First-principles data

CoCuAl2 (Cmmm) by MACE-MPA-0 (machine-learned potential) (remark: without LO-TO splitting) -> top optical phonon 377 cm-1
Sn3Si2GeC6 (Cm) by SCAN (remark: doubtful: it includes the strain energy of another functional's geometry) -> energy of mixing from SnSiC2 and SnGeC2 in the R3m structure -4.013 meV/atom
Si2CGe (P3m1), neutral Ge vacancy (site 2 of 3), 36-atom cell by PBE -> mean outward shift of the defect site's first shell of neighbours -0.464 Å, largest shift of a host atom 0.528 Å
rock-salt HfC (Fm-3m), W substituting for Hf, 1 in 16 by r²SCAN (remark: doubtful) -> substitution energy 2.06 eV
diaspore (HAlO2) (Pnma), (110)-oriented surface, film thickness 6.9 Å by r²SCAN+rVV10 -> computed smallest direct gap 4.028 eV
Ga2Al2SiO8 (C2/m), neutral missing O atom (next to 1 Al and 3 Ga), 39 atoms/cell by PBE0@PBE -> computed widest gap near the Fermi level 4.713 eV, computed gap between filled and empty levels 4.713 eV
rock-salt CsF(110) surface, film thickness 8.5 Å by PBEsol -> electron affinity 0.76 eV
Ca6SnGeO2 (P4/mmm) by SevenNet-0 (machine-learned potential) -> elastic constant C44 33.94 GPa, highest zone-centre vibration of the computed cell 337.8 cm⁻¹, Poisson's ratio (Hill average) 0.266, longitudinal speed of sound in a polycrystal 5.264 km/s, transverse speed of sound in a polycrystal 2.973 km/s, elastic Debye temperature 351.6 K
Ti2CN (P4/mmm) by PW91 -> density of states within about 0.2 eV of the Fermi level 0.319 states/eV per atom, mean Fermi velocity 5.950 10⁵ m/s
Ta2O5 (Cmmm) by BLYP -> volume 14.4 Å³/atom; vs experiment: Ta2O5 (Pmmm): volume 12.73 Å³/atom (diffraction)
LaLuO3(001) surface (Pnma), film thickness 8.7 Å by MACE-MPA-0 (machine-learned potential) -> surface energy 1.19 J/m2
perovskite-type LaRh3B by AM05 (remark: doubtful) -> density of states within about 0.4 eV of the Fermi level 0.546 states/eV per atom